rhombohedral CsGeI3: theory against experiment

### Lattice constant c
| source | value | notes |
|---|---|---|
| r2SCAN+rVV10 | 10.51 Å | calculated |
| DFT-LDA | 10.05 Å | calculated |
| HSE06+D3 | 10.34 Å | calculated |
| GGA-PBEsol | 10.18 Å | calculated |
| vdW-DF3-opt2 | 10.42 Å | calculated |
| HSE | 10.89 Å | calculated |
| r2SCAN+D4 | 10.69 Å | calculated |
| optB86b-vdW | 10.44 Å | calculated |
| revPBE+D3 | 10.48 Å | calculated |
| AM05 | 10.71 Å | calculated |
| r²SCAN | 10.83 Å | calculated |
| rev-vdW-DF2 | 10.49 Å | calculated |
| GGA-PBE | 10.94 Å | calculated |
| PBE0 | 10.92 Å | calculated |
| experiment | 10.61 Å | 293 K, diffraction |

### Volume
| source | value | notes |
|---|---|---|
| DFT-LDA | 38.99 Å³/atom | calculated |
| r2SCAN+rVV10 | 42.02 Å³/atom | calculated |
| r2SCAN+D3 | 42.81 Å³/atom | calculated |
| SCAN | 41.52 Å³/atom | calculated |
| LAK | 46.89 Å³/atom | calculated |
| AM05 | 43.55 Å³/atom | calculated |
| PBE0 | 45.19 Å³/atom | calculated |
| HSE | 44.99 Å³/atom | calculated |
| r²SCAN | 44.56 Å³/atom | calculated |
| PET-MAD-S 1.6+D3(BJ) (machine-learned potential) | 42.28 Å³/atom | calculated |
| vdW-DF2 | 48.74 Å³/atom | calculated |
| GGA-PBE | 45.77 Å³/atom | calculated |
| HSEsol | 41.54 Å³/atom | calculated |
| GGA-PBEsol | 40.01 Å³/atom | calculated |
| experiment | 42.79 Å³/atom | 293 K, diffraction |

### Lattice constant a
| source | value | notes |
|---|---|---|
| GGA-PBE | 8.513 Å | calculated |
| AM05 | 8.393 Å | calculated |
| PBE+D3 | 8.332 Å | calculated |
| r2SCAN-L | 8.438 Å | calculated |
| BEEF-vdW | 8.664 Å | calculated |
| GGA-PBEsol | 8.253 Å | calculated |
| PBE0 | 8.465 Å | calculated |
| HSE | 8.464 Å | calculated |
| r2SCAN0 | 8.428 Å | calculated |
| vdW-DF2 | 8.682 Å | calculated |
| r²SCAN | 8.444 Å | calculated |
| rVV10 | 8.418 Å | calculated |
| optB86b-vdW | 8.334 Å | calculated |
| DFT-LDA | 8.129 Å | calculated |
| experiment | 8.358 Å | 293 K, diffraction |

### Band gap
| source | value | notes |
|---|---|---|
| HSE | 1.11 eV | calculated |
| r²SCAN | 1.14 eV | calculated |
| CAM-B3LYP, on the r2SCAN+rVV10 structure | 3.42 eV | calculated |
| GW (G0W0 from PBE) | 0.80 eV | calculated |
| LAK | 1.43 eV | calculated |
| mBJ | 0.60 eV | calculated |
| r2SCAN+rVV10, corrected for spin-orbit coupling | 0.73 eV | calculated |
| mBJ, on the r2SCAN+rVV10 structure | 0.86 eV | calculated |
| GW (G0W0 from r2SCAN) | 1.43 eV | calculated |
| DFT-LDA | 0.42 eV | calculated |
| WC | 0.52 eV | calculated |
| PBE0 | 1.56 eV | calculated |
| r2SCANh | 1.53 eV | calculated |
| rev-vdW-DF2 | 0.78 eV | calculated |
| experiment | 1.63 eV | - |
| experiment | 1.6 eV | - |